DFT results

1. MgCdZnS3 (C2), gallium substitutional on cadmium (GaCd), 1/5 substitution: HSE06 computed largest gap near EF 2.770 eV, computed HOMO-LUMO gap 0.000 eV
2. B19 TiAu: GGA-PBEsol electronic density of states near the Fermi level (within about 0.2 eV) 0.970 states/eV per atom, average Fermi velocity 3.201 10⁵ m/s, spin polarisation near the Fermi level 8.37 %, max. atomic spin moment ms 0.431 Bohr magnetons; vs measured: ordered moment = 0.15 μB (orthorhombic Pmma, for Ti, neutron diffraction)
3. Zn4Ge4SiAs7 (C2), dopants on mutually distant sites: HSE06 computed largest gap near EF 0.807 eV, computed HOMO-LUMO gap 0.000 eV
4. Cd2HgTe3 (Cmc21): GGA-PBEsol ΔHf -0.3 eV atom⁻¹
5. RhZnSb (F-43m), neutral antimony vacancy (VSb), 24-atom simulation cell, with respect to the elemental phases: r²SCAN formation enthalpy 2.6 eV
6. lanthanum yttriate (LaYO3) (P6/mmm), (10-11) surface plane, 12.1 Å slab: HSE06 computed Eg (direct) 3.536 eV
7. eulytite (bismuth orthosilicate), chromium substitutional on silicon (CrSi), 1/6 substitution: HSE06 computed largest gap near EF 3.662 eV, computed HOMO-LUMO gap 3.662 eV, net spin magnetisation per cell 2 Bohr magnetons, max. atomic spin moment ms 1.851 Bohr magnetons; vs measured: undoped Bi4Si3O12 (I-43d): optical gap = 4.35 eV (single crystal, transmission cut-off wavelength)
8. Mg4Sc5Au (P4/mmm), neutral scandium vacancy (VSc) (site 1 of 3), 40-atom host supercell: r2SCAN+SOC electronic density of states near the Fermi level (within about 0.4 eV) 0.936 states/eV per atom
9. CdGePAs (Cc), silver substitutional on cadmium (AgCd), doped with 12.5% silver: TASK computed largest gap near EF 1.075 eV, computed HOMO-LUMO gap 0.000 eV
10. KRhSe2 (R3m), (11-20) surface plane, 3.8 Å slab: HSE06 work function Φ 3.8 eV
11. Mo4SSe5Te2 (P3m1): LDA computed largest gap near EF 0.418 eV, computed HOMO-LUMO gap 0.418 eV
12. Nb3In (Pm-3n), iron substitutional on niobium (FeNb), 1/24 substitution: r²SCAN (remark: doubtful) net spin magnetisation per cell 2.984 Bohr magnetons